DFT results

Within PBEsol, a nanosheet of Al2TeSe (biaxial strain ε∥ = +1%) is found to have an electron affinity of 3.80 eV.
Within vdW-DF2, MnCdTe2 [Cm] (under +1.5% shear between [100] and [010]) (remark: doubtful) is found to have a hole mass (harmonic mean over directions) of 0.317 m_e.
Within PBEsol, TiVHfN3 [P-3m1] (ordered P-3m1 structure with 0% unlike-atom pairs) is found to have a formation energy of -1.66 eV/atom.
Within PBE+U, GdCo3Ga9 [R32] is found to have a largest spin moment on one atom of 6.930 μB.
CsCl-type PtSc was studied in PBE, where its elastic constant C44 equals 53.45 GPa, its Poisson's ratio (Hill average) equals 0.362, its longitudinal speed of sound in a polycrystal equals 4.195 km/s, its transverse speed of sound in a polycrystal equals 1.953 km/s and its elastic Debye temperature equals 249.7 K. Experimentally, it has a Debye temperature of 227 K (CsCl type, calorimetric, extrapolated to 0 K).
Within CHGNet 0.3.0 (machine-learned potential), Li2NbBiSe6 [R-3] (at 6 GPa) is found to have a volume of 21.1 Å³/atom.
Within PBE, yttrium trichloride [Pm-3m] is found to have a density of 2.209 g/cm³, a mean distance to the nearest neighbour of 2.637 Å, a lattice constant a of 5.275 Å and a mean distance from the Cl site to its 2 nearest neighbours of 2.637 Å. Measurements on YCl3 (C2/m) find a density of 2.67 g/cm³.
Within PET-MAD-S 1.6 (machine-learned potential), 4H-SiC [P63mc] (at 5 GPa) (remark: without LO-TO splitting) is found to have a highest zone-center phonon frequency of 928 cm-1. In the lab, SiC (3-layer polytype, F-43m) at ambient pressure shows a highest zone-centre phonon of 795 cm⁻¹ (Raman).